DFT results

orthorhombic BaEu2ZnO5 in Pnma was studied in HSEsol, where its computed minimum direct energy gap equals 3.15 eV. Experiment gives BaSe (Fm-3m) a band gap of 3.7 eV. rock-salt BaSe in Fm-3m (on the r2SCAN+rVV10 structure) was studied in G₀W₀@HSE06, where its computed band-gap energy equals 3.80 eV. Experimentally, CsYHgSe3 (Cmcm) has a band gap of 2.54 eV (orthorhombic, single crystal, (001) face, measured on (001) crystal face). Within G₀W₀@PBE, orthorhombic CsYHgSe3 in Cmcm (on the r2SCAN+rVV10 structure) is found to have a computed band-gap energy of 2.58 eV. As measured, GdAlO3 (Pnma) has a bulk modulus of 191 GPa (orthorhombic perovskite, single crystal, single-crystal XRD). Within PBE+D3, GdAlO3 perovskite is found to have a bulk modulus of 192 GPa. In experiments on K2Ca(CO3)2 (R-3m), a = 5.38, c = 18.12 Å (X-ray diffraction). bütschliite K2Ca(CO3)2 was studied in LAK, where its unit-cell parameter a equals 5.375 Å and its c equals 17.929 Å. Within optB88-vdW, half-Heusler TiCoSb is found to have a spin moment of titanium of 0.00 μB and a spin moment of cobalt of 0.00 μB. As measured, BaC2 (I4/mmm) has a = 4.4, c = 7.06 Å (C11 type). CaC2-type BaC2 was studied in PBE+D3, where its unit-cell parameter a equals 4.350 Å and its c equals 7.196 Å. In experiments on GaP (F-43m), the electronic permittivity is 9.08. GaP was studied in PBE+D3, where its electronic contribution to the dielectric constant equals 10.4. As measured, Ce3Al (P63/mmc) has a = 7.043, c = 5.451 Å (hexagonal, Ni3Sn type). Within HSE06, Ce3Al in P63/mmc is found to have a unit-cell parameter a of 7.151 Å and a c of 5.453 Å. In experiments on AuSe (C2/m), a = 8.355, b = 3.663, c = 6.262 Å (X-ray diffraction, on the paper's own axes). monoclinic AuSe in C2/m was studied in PBEsol, where its unit-cell parameter a equals 7.886 Å, its cell parameter along the b axis equals 3.728 Å, its c equals 6.427 Å and its crystallographic angle β equals 109.23 deg. Experimentally, TiOCl (Pmmn) has a bulk modulus of 31 GPa (orthorhombic layered oxyhalide, ambient-pressure phase, 300 K, synchrotron x-ray powder diffraction). orthorhombic TiOCl in Pmmn was studied in rev-vdW-DF2, where its bulk modulus equals 40 GPa. Within HSE06+D3, double perovskite Ba2YbTaO6 is found to have a computed minimum direct energy gap of 5.09 eV. In the lab, CuB2O4 (I-42d) shows a volume of 8.82 Å³/atom (diffraction). tetragonal CuB2O4 in I-42d was studied in r2SCAN+U, where its volume equals 8.8 A^3/atom. Experimentally, BaMn2As2 (I4/mmm) has an ordered moment of 3.9 μB (ThCr2Si2 type, for Mn). tetragonal BaMn2As2 in I4/mmm was studied in PBE0, where its spin moment of manganese equals 4.24 μB. Within r2SCAN+D3, monoclinic NaNiO2 is found to have a net magnetization of 0.25 Bohr magnetons per atom. CuN3 in I41/a (on the r2SCAN+rVV10 structure) was studied in r2SCAN (remark: of the electrons alone, at long wavelengths), where its n equals 2.60 and its n_max − n_min equals 0.988. Within BLYP, RbClO3 in R3m (remark: it relaxed far from the starting structure; without LO-TO splitting) is found to have a maximum zone-center phonon frequency (no LO-TO splitting) of 848 cm^-1. In experiments on ScRu (Pm-3m), the formation enthalpy is -89 kJ/mol, or -0.4612 eV/atom (powder, direct synthesis calorimetry). Within RPA, B2 ScRu (on the r2SCAN structure) is found to have an E_form of -0.53 eV atom⁻¹. In the lab, Sb2Te3 (R-3m) shows a volume of 31.24 Å³/atom (diffraction). tellurantimony (Sb2Te3) was studied in BEEF-vdW, where its volume equals 36.0 A^3/atom. As measured, AgPd(IO3)3 (P-1) has a volume of 15.61 Å³/atom (173 K, diffraction). Within vdW-DF3-opt2, AgPd(IO3)3 in P-1 is found to have a volume of 15.2 A^3/atom. Experiment gives CuSiO3·H2O (R-3) a formation enthalpy of -324.8 kcal/mol for CuSiO3(H2O) (dioptase). Within rev-vdW-DF2, rhombohedral CuSiO3·H2O in R-3 is found to have an E_form of -1.59 eV atom⁻¹. As measured, MnGeO3 (Pbca) has a = 5.477, b = 19.267, c = 9.248 Å (diffraction, on the paper's own axes). Within BEEF-vdW, MnGeO3 in Pbca is found to have a unit-cell parameter a of 5.560 Å, a cell parameter along the b axis of 19.632 Å and a c of 9.456 Å. monoclinic CaCuP2O7 in P21/c was studied in revPBE+D3, where its E_form equals -2.11 eV atom⁻¹. Experiment gives YTaO4 (P2/c) a formation enthalpy of -2067 kJ/mol (M' monoclinic, powder, 298 K, oxide melt solution calorimetry with literature oxide enthalpies). Within revPBE+D3, M'-YTaO4 in P2/c is found to have an E_form of -3.22 eV atom⁻¹. Experimentally, Li3Al2 (R-3m) has a = 4.482, c = 14.18 Å (powder X-ray diffraction). Within PBE+D3, rhombohedral Li3Al2 in R-3m is found to have a unit-cell parameter a of 4.364 Å and a c of 13.699 Å. In the lab, Co2FeSi (Fm-3m) shows a formation enthalpy of -154 kJ/mol (powder, 298 K, high-temperature direct synthesis calorimetry). Within MS2, full-Heusler Co2FeSi is found to have an E_form of -0.37 eV atom⁻¹. In experiments on ZrS2 (P-3m1), the highest zone-centre phonon is 332.7 cm⁻¹ (1T trigonal (phase I), powder, Raman scattering). Within BEEF-vdW, 1T-ZrS2 (remark: without LO-TO splitting) is found to have a maximum zone-center phonon frequency (no LO-TO splitting) of 317 cm^-1. Experiment gives CrN (Fm-3m) a bulk modulus of 257 GPa (powder, 300 K, synchrotron X-ray diffraction in a large-volume press). rock-salt CrN in Fm-3m was studied in BEEF-vdW, where its bulk modulus equals 232 GPa. When TlBr (Pm-3m) is measured, the C44 is 7.54 GPa (single crystal). Within AM05, CsCl-type TlBr in Pm-3m is found to have an elastic constant C33 of 38.2 GPa, an elastic constant C44 of 7.2 GPa and an elastic constant C66 of 7.2 GPa. CdSiP2 in I-42d was studied in optB86b-vdW, where its volume equals 21.3 A^3/atom. When In6S7 (P21/m) is measured, the band gap is 0.75 eV (intrinsic dark conductivity). monoclinic In6S7 in P21/m (on the r2SCAN structure) was studied in G₀W₀@HSE06, where its computed minimum direct energy gap equals 1.21 eV. RbTbSe2 in R-3m (on the r2SCAN+rVV10 structure) was studied in HISS (remark: 4f levels left out), where its computed minimum direct energy gap equals 3.90 eV.